First-principles data

MnS (space group R-3m) | PBEsol | V/N: 16 Å³/atom; vs lab value: MnS (F-43m): volume 21.95 Å³/atom (diffraction)
CdSnO2 (space group P4mm) | PBE+D3(BJ) (remark: doubtful) | c: 4.280 angstrom
La2Ag4CdGa (space group R-3m) | LDA | V/N: 21 Å³/atom
ZrHf3Si4 (space group Pm), at 2 GPa | r²SCAN | V/N: 17 Å³/atom
c-HfO2, at 9 GPa | PBE | V/N: 11 Å³/atom; vs lab value: HfO2 (Fm-3m) at ambient pressure: volume 11.15 Å³/atom (diffraction)
Zn2SeTe (space group P2), +2.4% biaxial strain in the (100) plane | MACE-MPA-0 (machine-learned potential) | energy relative to the unstrained structure: 8.349 meV per atom | mean in-plane normal stress in the tension-positive convention: 2.254 GPa
BaSrPt10 (space group P6/mmm), -1% biaxial strain in the (0001) plane | PBE | unit cell dimension a: 5.482 angstrom | c: 8.834 angstrom | calculated density: 15.71 g cm⁻³ | avg. NN distance r_NN: 2.787 angstrom | shortest Ba–X distance (X in the first shell): 3.165 angstrom | maximum distance from Ba to its first-shell neighbors: 3.527 angstrom
HgZnTe2 (space group P-4m2), -0.75% uniaxial strain along [110] | PET-OMat-S+D3(BJ) (machine-learned potential) | V/N: 31 Å³/atom
Ge3Si5C4 (space group Pm), +1.6% biaxial strain in the (100) plane | r²SCAN | unit cell dimension a: 4.806 angstrom | lattice parameter b: 3.049 angstrom | c: 11.36 angstrom | calculated density: 4.058 g cm⁻³ | avg. NN distance r_NN: 1.945 angstrom | shortest Si–X distance (X in the first shell): 1.851 angstrom
InGa4AsSb4 (space group R3m) | PET-MAD-S 1.6 (machine-learned potential) | minimum optical phonon frequency ω_min at the Γ point (imaginary modes negative): 30.13 1/cm
W2GeSi3 (space group Amm2), +1.6% biaxial strain in the (001) plane | PBEsol | maximum distance from W to its first-shell neighbors: 2.681 angstrom | strain along the (001) plane normal: -0.584 %
CoZnOS (space group P3m1) | MACE-MPA-0 (machine-learned potential) | V/N: 16 Å³/atom
Cu8O3S (space group P-42m), -1% uniaxial strain along [110] | PBEsol | V/N: 14 Å³/atom
ilmenite NiTiO3, +1.2% uniaxial strain along [1-100] | PBE (remark: doubtful) | reciprocal of the direction-averaged inverse hole effective mass: 1.707 m_0
SiGeN2O (space group P21), +2% biaxial strain in the (100) plane | HSE06@PBE | computed direct band gap: 5.111 eV
Ti3V2CN4 (space group R3m) | PET-MAD-S 1.6 (machine-learned potential) (remark: without LO-TO splitting) | maximum zone-center phonon frequency (no LO-TO splitting): 669 1/cm